Computed values

We ran PET-OMAD-S+D3(BJ) (machine-learned potential) on C<sub>3</sub>FN (P2<sub>1</sub>/m, No. 11) and found that its mean atomic volume is 15.9 Å3/atom.
When RuCaSi<sub>2</sub> (P4/mmm, No. 123) is calculated with PBEsol, the mean atomic volume is 16.0 Å3/atom.
When BeHF (I2<sub>1</sub>2<sub>1</sub>2<sub>1</sub>, No. 24) is calculated with optPBE-vdW, the mean atomic volume is 10.5 Å3/atom.
When MnCrNb<sub>2</sub> (Fm-3m, No. 225) is calculated with HSEsol, the mean atomic volume is 13.9 Å3/atom.
We ran r²SCAN on PtMnF<sub>6</sub> (R-3, No. 148) (+2% uniaxial strain along [11-20]) and found that its mean atomic volume is 13.5 Å3/atom. Experimentally, unstrained PtMnF6 (R-3) has a volume of 13.30 Å³/atom (diffraction).
When In<sub>4</sub>NSbPAs (Cm, No. 8) is calculated with HISS+SOC, the mean atomic volume is 24.7 Å3/atom.
When PdNi<sub>3</sub>Si<sub>8</sub> (Pm-3m, No. 221) is calculated with OFR2, the mean atomic volume is 13.8 Å3/atom.
When ZrMgO<sub>3</sub> (R-3c, No. 167) is calculated with LDA, the mean atomic volume is 11.7 Å3/atom.
When MnNiIrPt (Pmmm) is calculated with HSE06 (remark: doubtful), the mean atomic volume is 14.0 Å3/atom.
We ran PBEsol on Ga<sub>4</sub>As<sub>2</sub>BiP (I-4, No. 82) (-0.8% biaxial strain in the (110) plane) and found that its mean atomic volume is 23.7 Å3/atom.
When SrPb2Te3 (P-3m1) is calculated with rSCAN, the mean atomic volume is 36.1 Å3/atom.
When SnHg<sub>4</sub>Se<sub>5</sub> (I4/mmm, No. 139) is calculated with mBEEF, the mean atomic volume is 24.3 Å3/atom.
We ran r²SCAN on AgAlSiS4 (I-4) and found that its mean atomic volume is 22.1 Å3/atom.
We ran r2SCAN+D3(BJ)-ATM on ZnAg<sub>2</sub>SiO<sub>4</sub> (Pc, No. 7) (-0.5% uniaxial strain along [001]) and found that its mean atomic volume is 12.8 Å3/atom. In the lab, unstrained ZnAg2SiO4 (Pc) shows a volume of 12.98 Å³/atom (diffraction).
We ran AM05 on Zn<sub>3</sub>V (P6<sub>3</sub>/mmc, No. 194) and found that its mean atomic volume is 13.3 Å3/atom. In experiments on Zn3V (Pm-3m), the volume is 14.24 Å³/atom (diffraction).
We ran r²SCAN on Y<sub>4</sub>AsTe<sub>3</sub> (Cmmm, No. 65) and found that its mean atomic volume is 28.3 Å3/atom.
When ZnLaSi (P6<sub>3</sub>/mmc, No. 194) is calculated with PBEsol, the mean atomic volume is 21.7 Å3/atom.
We ran GFN1-xTB (tight binding) on ordered InP<sub>0.875</sub>As<sub>0.125</sub> (P3m1, No. 156) and found that its mean atomic volume is 26.8 Å3/atom.
We ran PET-OMAD-S (machine-learned potential) on Zn<sub>3</sub>Ba<sub>2</sub>Si (P-6m2, No. 187) and found that its mean atomic volume is 26.7 Å3/atom.
When SnKAs (P3m1, No. 156) is calculated with r²SCAN, the mean atomic volume is 31.9 Å3/atom. When SnKAs (P63mc) is measured, the volume is 31.21 Å³/atom (diffraction).
When ordered NaBr<sub>0.2</sub>I<sub>0.8</sub> (I4/mmm, No. 139) is calculated with PBEsol+D3(BJ), the mean atomic volume is 29.6 Å3/atom.
We ran HISS+SOC on ordered Ba<sub>0.5</sub>Ca<sub>0.5</sub> (Fd-3m, No. 227) and found that its mean atomic volume is 54.0 Å3/atom.
When AuRh<sub>2</sub>Zr (P4/mmm, No. 123) is calculated with rev-vdW-DF2, the mean atomic volume is 16.1 Å3/atom.
When InNb<sub>2</sub> (I4/mmm, No. 139) is calculated with PBEsol, the mean atomic volume is 18.8 Å3/atom.